First-principles data

alpha-NaSbS2 was studied in DFT-HSE06, where its calculated min. direct gap equals 1.68 eV, its crystallographic density D_x equals 3.52 g/cm3 and its decomposition energy ΔE_d (compound minus competing phases) equals -53 meV/atom. In experiments on NaSbS2 (alloy, Fm-3m), the smallest direct gap is 2.0 eV (film, optical absorption). In experiments on NaSbS2 (β, NaCl type, high-temperature modification, Fm-3m), the density is 3.6 g/cm³ (X-ray density). Within DFT-HSE06, rhombohedral BN (R3m, No. 160) is found to have a calculated min. direct gap of 6.12 eV and a crystallographic density D_x of 1.89 g/cm3. When BN (hexagonal B12) is measured, the density is 2.25 g/cm³ (X-ray density). When BN (hexagonal layered, P63/mmc) is measured, the smallest direct gap is 6.36 eV (film, 300 K, photocurrent excitation spectroscopy). monoclinic Rb2SrGeO4 (P21/m, No. 11) was studied in DFT-HSE06, where its calculated min. direct gap equals 4.80 eV. Within DFT-HSE06, CaZnGaSiP (P3m1) is found to have a calculated min. direct gap of 0.66 eV. Within DFT-HSE06, orthorhombic Na2Ca3AuSb3 (Amm2, No. 38) is found to have a calculated min. direct gap of 1.08 eV, a crystallographic density D_x of 4.74 g/cm3 and a decomposition energy ΔE_d (compound minus competing phases) of 66 meV/atom. Within r2SCANh, Zn4Ti3Mo3O16 (Pmc21) is found to have a calculated min. direct gap of 2.50 eV and a crystallographic density D_x of 5.56 g/cm3. ZnThN2 (Cmc21) was studied in DFT-HSE06, where its calculated min. direct gap equals 2.29 eV. Within DFT-r2SCAN, Ba2ScPaO6 (I4/m) is found to have a calculated min. direct gap of 3.81 eV.